Simulation summary

| Formula | Space group | Case | measured | Theory | Remark | Result |
|---|---|---|---|---|---|---|
| Li3Zn | Fm-3m | - | - | PET-OMat-S (machine-learned potential) | - | bulk modulus B0 22 GPa |
| SbNiS3 | C2/m | at 4.5 GPa | - | LDA | - | volume 17.3 Å³ per atom |
| tetragonal Bi1 O2 | P4_2/mnm | external pressure of 4 GPa | Bi1 O2 (P21/m) at ambient pressure: volume 23.80 Å³/atom (298 K, diffraction) | r²SCAN | - | volume 15.0 Å³ per atom |
| monoclinic Au10 Bi1 In1 | C2 | under biaxial strain of -1.5% in the (100) plane, other dimensions fixed | - | PET-OMat-S (machine-learned potential) | - | strain energy 6.395 meV/atom; average of the two in-plane principal stresses (tension taken as positive) -3.737 GPa |
| trigonal ordered GaSe0.25S0.75 | P3m1 | +0.5% biaxial strain parallel to (0001) | - | PBE+D3(BJ) | - | lowest zone-centre optic mode frequency (negative when imaginary) 19.09 1/cm |
| HfSSe | - | sheet, +0.8% biaxial strain in its plane | - | HSE06@PBE | - | calculated electronic band gap 1.68 eV |
| tetragonal Al2 Bi1 La1 O6 | P4_2/mcm | - | - | GGA-PBEsol | - | volume 10.7 Å³ per atom |
| orthorhombic Al1 As5 Ga3 In1 | Imm2 | ordering with Imm2 symmetry, 20% of pairs unlike | - | LDA | doubtful: it includes the strain energy of another functional's geometry | E − E(Imm2 order, 40% unlike pairs) -2.199 meV/atom |
| rutile WO2 | - | - | - | PET-MAD-S 1.6 (machine-learned potential) | - | G_Hill 151.5 GPa; Hill-averaged Young's modulus 384.1 GPa; elastic constant C11 420.1 GPa; elastic constant C12 326.1 GPa; elastic constant C13 127.0 GPa; elastic constant C33 493.6 GPa |
| SnGeSi2O8 | Pm | +1.5% biaxial strain in the (001) plane, other dimensions held | - | rigid-ion Morse (force field) | - | strain energy 7.952 meV/atom; average of the two in-plane principal stresses (tension taken as positive) 8.652 GPa |
| trigonal Hf2 S6 Zr1 | P-3m1 | +1.5% strain along [1-100], no Poisson relaxation | - | r2SCAN+D3(BJ) | - | lowest zone-centre optic mode frequency (negative when imaginary) 19.37 1/cm; direction-averaged optical dielectric constant 7.553; static refractive index n(0) averaged over directions 2.748 |
| Li2SnF6 | P-31m | +0.5% uniaxial strain along [11-20] | - | SevenNet-0 (machine-learned potential) | - | volume 11.4 Å³ per atom |